DFT results

Sr2Cu2CoO7 (P1) | r²SCAN+U | 4d-projected local density of states at the Fermi level per eV per strontium atom: 0.030 | 3d-projected local density of states at the Fermi level per eV per copper atom: 0.25 | 3d-projected local density of states at the Fermi level per eV per cobalt atom: 0.22 | 2p-projected local density of states at the Fermi level per eV per oxygen atom: 0.36
Yb2Co2SiC (Immm) | DFT (r2SCAN) | bandgap calculated with spin–orbit coupling (SOC): 0.00 eV
La2Pt4AlGe3 (P-4m2) | DFT (r2SCAN) | CIELAB lightness L*: 71 | CIELAB a* (+ red, − green): 5 | b* (CIELAB color): -1 | CIELAB chroma C*: 5
Ce2WC2 (P4_2/mnm) | DFT (r2SCAN) | logarithmic derivative of the magnetic moment with respect to volume: 5.99 | modulus of hydrostatic compression: 121 GPa
ordered Mg0.5Hg0.5S (P3m1) | GW (G₀W₀@r²SCAN) | calculated energy band gap: 2.0 eV
Rh2O3 (R-3c) | DFT (r2SCAN) | electron effective mass mn* (density of states): 6.7 m_e | conduction-band effective DOS at 300 K: 4.4e+20 cm^-3 | spacing of the two lowest CBs: 0.21 eV | hole effective mass mp*: 3.1 m_e | hole density-of-states effective mass: 3.3 m_e | effective density of states in the valence band at 300 K: 1.5e+20 cm^-3
Ca2CoNi3Ge4 (P-4m2) | DFT (r2SCAN) | bulk modulus B0: 104 GPa
EuIBr (Pnma) | r²SCAN+rVV10 shifted to the HSE06 gap | static index of refraction (electronic only): 2.02 | ion-clamped dielectric constant: 4.09 | refractive index n (λ = 589 nm): 2.08 | long-wavelength birefringence: 0.015 | birefringence value (Δn) at λ = 589 nm: 0.019 | Abbe number Vd: 25
C8H8Cd2N16 (P2_1/c) | r²SCAN+rVV10 | volume per atom: 11 Å3/atom [measured: volume = 11.20 Å³/atom (293 K, diffraction)]
Ag2BiAlS4 (Pmn21) | hybrid DFT (HSE06) | calculated energy band gap: 2.0 eV
palmierite-type Ba3Nb2O8 | DFT (r2SCAN) | splitting of the top two valence bands: 0.00 eV
K2BaO2 (P-3m1) | r²SCAN+rVV10 | average electron effective mass: 0.46 m_e
C12H10Br3N3O2 (P-1) | r²SCAN+rVV10 | enthalpy of formation: -0.2 eV/atom
Ba3Tm2ReO9 (P-3m1) | hybrid DFT (HSE06) (remark: 4f levels left out) | calculated minimum direct band gap: 1.40 eV
BaCaRu2Si2 (P4mm) | DFT (r2SCAN) | Bader partial charge averaged over Ba sites: 1.11 e | Bader partial charge averaged over Ca sites: 1.30 e | Bader partial charge averaged over Ru sites: -1.04 e | Bader partial charge averaged over Si sites: -0.16 e
BaCdAsI (R-3m) | r²SCAN+rVV10 | enthalpy of formation: -1.2 eV/atom
Rb2CdP2O6 (R-3m) | DFT (r2SCAN) | distance to the convex hull: 34 meV atom⁻¹ | cohesive energy per atom: 4.59 eV/atom | ρ_calc: 4.40 g/cc
LaIr6Ge3Si (P-6m2) | DFT (r2SCAN) | enthalpy of formation: -0.7 eV/atom
Y2Pt3ZnGa4 (P-4m2) | DFT (r2SCAN) | ρλ product along the least favorable axis: 33.8 ×10⁻¹⁶ Ω m²
PbNpOsO6 (P-31c) | r²SCAN+U | Np 5f electron count per atom (filled states): 3.6 | mean energy of the filled neptunium 5f states measured from the valence band edge: -1.77 eV | Os 5d electron count per atom (filled states): 5.2 | mean energy of the filled osmium 5d states measured from the valence band edge: -4.41 eV | O 2p electron count per atom (filled states): 4.7 | mean energy of the filled oxygen 2p states measured from the valence band edge: -3.73 eV
Ac3TaO7 (Cmcm) | DFT (r2SCAN) | electron effective mass mn* (density of states): 6.4 m_e | conduction-band effective DOS at 300 K: 4e+20 cm^-3 | spacing of the two lowest CBs: 0.16 eV | hole effective mass mp*: 2.3 m_e | hole density-of-states effective mass: 3.9 m_e | effective density of states in the valence band at 300 K: 2e+20 cm^-3
Fr2NaSbF6 (Fm-3m) | DFT (r2SCAN) | shortest Sb–F distance: 2.22 angstrom | shortest Na–F distance: 2.38 angstrom | shortest Fr–F distance: 3.25 angstrom
C4H2Cl2O3 (P-1) | DFT (r2SCAN) | r²SCAN energy gap without spin-orbit interaction: 3.72 eV
C3H14Cl5N (Cc) | r²SCAN+rVV10 | C46: 0.8 GPa
Pd4Cu3As (I4/mmm) | hybrid DFT (HSE06) | calculated energy band gap: 0.0 eV
Rb2KUF6 (P21/c) | r²SCAN+U | abs(CQ) for K: 1.31 MHz | highest-frequency K NQR line: 0.655 MHz
LaPt3Si (I4mm) | DFT (r2SCAN) | bulk modulus B0: 163 GPa
Ca2Ir3PtSi4 (P-4m2) | DFT (r2SCAN) | CIELAB lightness L*: 80 | CIELAB a* (+ red, − green): 3 | b* (CIELAB color): 11 | CIELAB chroma C*: 11
Y5Sb4S (Immm) | r²SCAN+rVV10 | unscreened Drude plasma energy: 3.08 eV | smallest eigenvalue of the unscreened plasma frequency tensor: 2.64 eV | lowest bulk plasmon energy: 0.87 eV | extent of the optically clear region above the plasmon energy: 0.00 eV | solar absorptance of an opaque sample: 62 % | daylight transmittance of a 10 nm film: 37 %
V3MnFe2 (P4/mmm) | DFT (r2SCAN) | Bader volume averaged over V sites: 11.2 Å³ | Bader volume averaged over Mn sites: 14.9 Å³ | Bader volume averaged over Fe sites: 15.1 Å³
FrTlF2 (C2/m) | hybrid DFT (HSE06) | calculated energy band gap: 4.7 eV
MgRh2CuB (P4/mmm) | DFT (r2SCAN) | volume-normalised absorption cross-section of a small spherical particle in water over 400–700 nm: 16 μm²/μm³ | volume-normalised absorption cross-section of a small spherical particle in water over 700–1350 nm: 4.8 μm²/μm³